DFT results

CuSc2O4 [P4/mmm]; DFT (r2SCAN); average volume per atom 11.0 Å³/atom
MgHfAl [Pmmn]; DFT (r2SCAN); average volume per atom 19.5 Å³/atom
Zn2GeN2 [C2/m]; DFT (r2SCAN); average volume per atom 12.2 Å³/atom
WFeSi2 [P4/nmm]; DFT (r2SCAN); average volume per atom 13.0 Å³/atom
CuTaF8 [P21212]; r2SCAN+rVV10; average volume per atom 11.8 Å³/atom
BaPoO3 [Imma]; r2SCANh; average volume per atom 16.8 Å³/atom
CsCl-type FeSi; DFT (r2SCAN); average volume per atom 10.1 Å³/atom
Pb5SnO8 [P2/m]; r2SCAN+rVV10; average volume per atom 16.0 Å³/atom
CaLa2ZrSe6 [P21/c]; DFT (r2SCAN); average volume per atom 26.8 Å³/atom
Fe2TiO5 [C2/m]; r2SCAN+U; average volume per atom 12.6 Å³/atom [lab value: Fe2TiO5 (C2/c): volume = 10.43 Å³/atom (diffraction)]
TaFe2As3 [I4/mmm]; r2SCAN+rVV10; average volume per atom 16.6 Å³/atom
NiZrN2 [Pnma]; DFT (r2SCAN); average volume per atom 12.3 Å³/atom
MoRh2Cu [Pmc21]; DFT (r2SCAN); average volume per atom 13.7 Å³/atom
Mn2Co3Ir [C2/m], NSP calculation; DFT (r2SCAN); average volume per atom 10.8 Å³/atom
Mg2Fe3SbO9 [P63/mcm]; r2SCAN+U; average volume per atom 11.0 Å³/atom
c-BP; r2SCANh; average volume per atom 11.6 Å³/atom [lab value: volume = 11.68 Å³/atom (diffraction)]
AgAu4Zn4Ga [P4/m]; r2SCAN+rVV10; average volume per atom 15.6 Å³/atom
GeSi2O2 [P42/mcm]; DFT (r2SCAN); average volume per atom 17.7 Å³/atom
ordered Sn0.25Ge0.5Si0.25 [C2/c]; DFT (r2SCAN); average volume per atom 24.8 Å³/atom
TaMo4C [P213]; DFT (r2SCAN); average volume per atom 14.3 Å³/atom
CrSn3P4 [P-3]; r2SCAN+rVV10; average volume per atom 21.3 Å³/atom
Nb3InBi [Cmce]; r2SCAN+rVV10; average volume per atom 21.9 Å³/atom
ErMn3B2 [P6/mmm]; DFT (r2SCAN); average volume per atom 12.0 Å³/atom
VPt2Sb3 [Imm2]; r2SCAN+rVV10; average volume per atom 21.1 Å³/atom
NbPdZn2 [P4/mmm]; DFT (r2SCAN); average volume per atom 14.9 Å³/atom
LiCoTe [P4/nmm]; DFT (r2SCAN); average volume per atom 18.1 Å³/atom
TiGe3 [I4/mmm]; DFT (r2SCAN); average volume per atom 16.9 Å³/atom
Ti2MoAs5 [C2/m]; r2SCAN+rVV10; average volume per atom 17.6 Å³/atom
Nb2S [P4/nmm]; DFT (r2SCAN); average volume per atom 17.6 Å³/atom
Y2Pt2Te5 [C2/m]; r2SCAN+rVV10; average volume per atom 29.3 Å³/atom
Ba2MoSnAs4 [P21/c]; DFT (r2SCAN); average volume per atom 29.6 Å³/atom
Sr2SeO5 [C2/m], no spin; DFT (r2SCAN); average volume per atom 12.8 Å³/atom